Calculated properties

Compound	Symmetry	Functional	Average volume per atom [Å³/atom]	measured
CaIn2SnO6	R3	HSE06	12.8	-
CsKAu	C2/m, No. 12	r2SCAN	51.8	-
AISe	R-3m, No. 166	r2SCAN	22.6	AgInSe2 (I-42d): volume 27.27 Å³/atom (diffraction)
Mg3In5Al4C4	P-3m1	r²SCAN+rVV10	16.5	-
CsCl3	Pnma	r²SCAN+rVV10	32.6	-
CaB2C2	P4/mbm, No. 127	r2SCAN	10.7	-
YBC	Cmcm, No. 63	r²SCAN+rVV10	12.9	-
SrCuSb	P6_3/mmc, No. 194	HSE06	26.3	-
CsRbHfCl6	F-43m, No. 216	r2SCAN	30.8	-
MgHgCd	I4mm, No. 107	PBEsol	20.8	-
MgAg7	R-3m, No. 166	r2SCAN	17.5	-
K3Au3As2	R-3m	r2SCAN	27.7	-
Tl2PbHfS4	C2/c, No. 15	r²SCAN+rVV10	25.2	volume 25.19 Å³/atom (296 K, diffraction)
NbReSe4	Pmma, No. 51	optB86b-vdW	20.9	-
MnWN2	R3m	r2SCAN	10.1	-
CaAuBi	P6_3mc, No. 186	r²SCAN+rVV10	25.7	CaAuBi (F-43m): volume 26.80 Å³/atom (diffraction)